Formula & Space group & Case & Theory & Remark & Result & measured \\
\hline
zirconium cobalt boride (Zr2Co6B) & Fm-3m & Fe-for-Co substitution, 1 of 24 replaced & r2SCAN & - & a-axis length 7.529 Å; mean dopant–nearest-neighbour distance 1.972 Å; relative change in mean atomic volume 0.285 % & - \\
Fe4CoAl & P4/mmm & neutral Al-on-Fe antisite (14-fold site), 24-atom cell & r²SCAN+rVV10 & - & density of states within about 0.4 eV of the Fermi energy 0.551 states/eV per atom; spin polarization near the Fermi level -44.01 %; net spin magnetisation per cell 44.8 μB; highest spin moment of any atom 2.892 μB & - \\
NbMoIr3Co3 & Amm2 & - & r2SCAN & - & a-axis length 4.306 Å; unit-cell edge length b 5.395 Å; c-axis lattice parameter 9.343 Å; mass per unit volume 14.42 g/cm^3; average nearest-neighbor distance 2.641 Å; avg. distance from Mo to its 12 NNs 2.674 Å & - \\
In2GaAl2As5 & Imm2 & - & r²SCAN+D4 & - & heat of formation -0.47 eV/atom & - \\
HgSbAs & R3m & (11-20) surface, 5.8 Å film & TM & - & CBM depth below vacuum 4.41 eV & - \\
NaGeSb & P6_3mc & (10-10)-oriented surface, 3.5 Å thick layer & MS-PBEl & - & CBM depth below vacuum 3.94 eV & - \\
BaSi2-type BaGe2 & - & - & r2SCAN & - & a-axis length 9.173 Å; unit-cell edge length b 6.849 Å; c-axis lattice parameter 11.70 Å & - \\
Na3Li2SbO5 & Cm & - & r2SCAN & - & heat of formation -1.86 eV/atom & - \\
indium gallium antimonide (InGa4Sb5) & I-4 & - & PBEsol & - & bulk modulus B 49 GPa & - \\
CoPd4Al5 intermetallic & P4/mmm & (101)-oriented surface, 11.6 Å thick layer & HSE06 & doubtful & work function φ 4.33 eV & - \\
NbNi2 intermetallic & Cmcm & (100)-oriented surface, 7.8 Å thick layer & vdW-DF3-opt1 & - & work function φ 5.30 eV & - \\
iron zirconium silicide (Fe2Zr3Si4) & C2/m & (010)-oriented surface, 5.8 Å thick layer & r2SCAN & - & surface energy γ 1.93 J m-2 & - \\
strontium calcium vanadium oxide (SrCa2V2O8) & C2/m & - & HSE06 & doubtful: two programs disagree under PBEsol & hole effective mass (harmonic mean over directions) 2.538 mₑ & - \\
Nb2CN & P63/mmc & (11-20) surface, 7.8 Å film & r2SCAN & - & density of states within about 0.2 eV of the Fermi energy 0.513 states/eV per atom & - \\
potassium lithium palladium chloride (KLiPdCl6) & P312 & - & HSE06 & - & average volume per atom 27.3 Å³ per atom & - \\
cesium sodium titanium fluoride (Cs2NaTiF6) & Fm-3m & (110)-oriented surface, 9.3 Å thick layer & LDA & - & total magnetic moment per atom 0.10 μB/atom & - \\
NbMnFeAl & F-43m & (110) surface, 8.3 Å film & PBEsol & - & total magnetic moment per atom 0.48 μB/atom & - \\
SnSiGe2 & Pmm2 & Pb-for-Sn substitution (site 3 of 3), 25% Pb substitution & HSE06 & - & calculated occupied-unoccupied gap 0.167 eV & - \\
RhCoZnSn & F-43m & (110) surface, 8.6 Å film & MS-B86bl & doubtful & work function φ 4.42 eV & - \\
MgPt2Ni & I4/mmm & - & PBEsol & - & average volume per atom 14.0 Å³ per atom & - \\
cation-ordered rock-salt Li3NbO4 & - & Sr-for-Nb substitution, 1 of 4 replaced & PBEsol & - & substitution energy E_sub 9.68 eV & - \\
barium thallium antimonide (BaTlSb) & P6_3mc & (10-10)-oriented surface, 8.4 Å thick layer & r2SCAN & - & CBM depth below vacuum 2.77 eV & - \\
nickel arsenide (Ni5As) & C2/m & Zn-for-As substitution, 1 of 6 replaced & r2SCAN & - & density of states within about 0.4 eV of the Fermi energy 1.036 states/eV per atom; spin polarization near the Fermi level -49.39 %; net spin magnetisation per cell 11.94 μB; highest spin moment of any atom 0.667 μB & - \\
IrSn4 intermetallic & Ccce & (010)-oriented surface, 23.0 Å thick layer & HISS & - & calculated Eg 0.00 eV & bulk IrSn4 (I41/acd): band gap 0 eV (a metal, no gap) \\
Mg2PN3 & Cmc2_1 & In-for-P substitution, 1 of 8 replaced & PET-OMat-S (machine-learned potential) & - & substitution energy E_sub 7.07 eV & - \\
Pd8InAl2 & C2/m & - & PBEsol & - & density of states within about 0.4 eV of the Fermi energy 0.416 states/eV per atom; shear modulus (VRH average) 50.84 GPa; modulus of elasticity (Hill average) 139.0 GPa; isotropic Poisson ratio (VRH) 0.367; speed of sound (longitudinal, polycrystalline) 4.825 km/s; polycrystalline transverse sound velocity 2.211 km/s & - \\
barium tin bismuth oxide (Ba2SnBiO6) & Fm-3m & Zr-for-Sn substitution, 1 of 4 replaced & r2SCAN & - & density of states within about 0.4 eV of the Fermi energy 0.147 states/eV per atom & - \\
Sc3Sb2Te & - & (010)-cut slab, film thickness ~12 Å, {110}-oriented with respect to the parent cubic axes, Nb in place of the outermost Sb & optB88-vdW & - & work function φ 3.79 eV & - \\
beryllium mercury zinc telluride (Be2HgZn3Te6) & Cm & Bi-for-Te substitution (site 6 of 6), 1 of 18 replaced & HSE06 & - & calculated largest Eg near the Fermi energy 1.382 eV; calculated occupied-unoccupied gap 0.000 eV & - \\
YCu3P2 & P-3m1 & (11-20) surface, 7.9 Å film & PBEsol & - & density of states within about 0.2 eV of the Fermi energy 0.125 states/eV per atom & - \\
titanium rhodium arsenide (TiRhAs) & P-62m & (10-10)-oriented surface, 11.1 Å thick layer & HSE06 & doubtful: it includes the strain energy of another functional's geometry & surface energy γ 2.08 J m-2 & - \\
Pt3SeS3Te2 & P3m1 & neutral Te vacancy defect (site 2 of 2), supercell of 36 atoms & r²SCAN+D3(BJ) & - & density of states within about 0.4 eV of the Fermi energy 0.283 states/eV per atom & - \\